Formula; Space group; Method; Volume per atom [Å^3/atom]; experiment
Mg₈Pt₂Sn; C2/m, #12; r²SCAN; 20; -
ZnAlPS; R3m, #160; r²SCAN; 20; -
tetradymite Bi₂Te₂S; -; rev-vdW-DF2; 32; volume 32.29 Å³/atom (diffraction)
IrIn5; Pmma; r2SCAN+rVV10; 22; -
TiTa₂B₄; Immm, #71; r²SCAN; 10; -
TlSe-type In₀.₅Ga₀.₅Se; -; r2SCAN+rVV10; 25; -
CoV₂Se₄; C2/m, #12; r²SCAN; 19; -
SrCaMnO₄; I4mm, #107; r²SCAN; 12; -
BaNi₂Sb₄; Fddd, #70; r²SCAN; 27; -
thortveitite-type In2Ge2O7; C2/m; r²SCAN; 13; volume 12.73 Å³/atom (300 K, diffraction)
TaIrSi; Pnma; r²SCAN; 15; volume 14.64 Å³/atom (diffraction)
TiNb₃Al₂C₂; P3m1, #156; r²SCAN; 14; -
NH4Ni(HCO2)3; P63; r2SCAN+rVV10; 10; -
LiFeOF₂; C2/c, #15; r2SCAN+U; 11; -
La₃SbN₂; P2₁/m, #11; r2SCAN+rVV10; 24; -
TmMn₂O₅; Pbam, #55; r2SCAN+U; 11; -
VCr₃; Fm3̄m, #225; r²SCAN; 13; -
Sr₃Ti₆Ta₂O₂₁; P6₃/mcm, #193; r2SCAN+U; 12; -
Ba₅SrO₆; C2/m, #12; r²SCAN; 21; -
hexagonal antiperovskite Ba3SbN; P63/mmc; r²SCAN; 33; -
Hf20Si12B; P2/m; r²SCAN; 18; -
ScCo₃GeC; P6/mmm, #191; r²SCAN; 11; -
TlCu2Se2S; Cmc21; r²SCAN; 23; -
ZrNb₂C₃; P3̄m1, #164; r²SCAN; 12; -
Ba₅B₄TeO₁₄; P4/mnc, #128; r²SCAN; 14; -
Sb₂SeS₂; Pnma, #62; r2SCAN+rVV10; 28; -
Zr5Bi; R32; r²SCAN; 23; -
TiPdGe; Pnma, #62; r²SCAN; 15; TiPdGe (P-62m): volume 15.52 Å³/atom (293 K, diffraction)
Ca₂Pt₃O₈; R3̄m, #166; r²SCAN; 13; volume 13.13 Å³/atom (diffraction)
CsCu₂P; I4₁/amd, #141; r2SCAN+rVV10; 26; -
BaPb; Cmcm, #63; r²SCAN; 42; -
Co(NO₃)₂·2H₂O; P2₁/c, #14; r2SCAN+U+rVV10; 9; -